crystal & space group & system & functional & result & lab value \\
\hline
β-SnS & Cmcm & +2% biaxial strain in the (001) plane & HSE06 & calculated minimum direct energy gap 1.243 eV; E$_{strain}$ 3.208 meV per atom; mean in-plane normal stress in the tension-positive convention 0.971 GPa & unstrained SnS (orthorhombic alpha, Pnma): smallest direct gap 1.5 eV \\
Hg$_{2}$Zn$_{3}$S$_{4}$Se & I-4m2 & - & PBEsol & minimum optical phonon frequency ω$_{min}$ at the Γ point (imaginary modes negative) 24.03 cm^-1 & - \\
C$_{7}$H$_{9}$NO$_{2}$S & P1 & at 3 GPa & DD-RSH-CAM & calculated minimum direct energy gap 6.611 eV & - \\
Ba$_{3}$SnBr$_{2}$ & Immm & - & PET-OMat-S (machine-learned potential) & minimum optical phonon frequency ω$_{min}$ at the Γ point (imaginary modes negative) 43.42 cm^-1 & - \\
Sr2Ni3ZnGe4 & P-4m2 & - & SevenNet-l3i5 (machine-learned potential) & volume per atom 18 Å³/atom & - \\
C$_{8}$H$_{12}$Cl$_{4}$N$_{4}$O$_{2}$V$_{2}$ & P-1 & at 2 GPa & PBEsol+DMFT & maximum long-time d-shell magnetic moment in the paramagnetic phase 1.015 μ_B; maximum short-time (τ = 0) d-shell moment 1.668 μ_B & - \\
AuGaSe2 & Ibam & - & rev-vdW-DF2 & direction-averaged hole mass m$_{h}$ (harmonic mean) 0.167 mₑ & - \\
VNi & P4/mmm & - & HSE06 & C$_{13}$ 149.2 GPa; C$_{33}$ 392.6 GPa; C$_{44}$ 133.1 GPa; VRH Poisson's ratio 0.322; longitudinal sound velocity v$_{l}$ (polycrystalline) 6.661 km s⁻¹; polycrystalline shear wave velocity 3.413 km s⁻¹ & - \\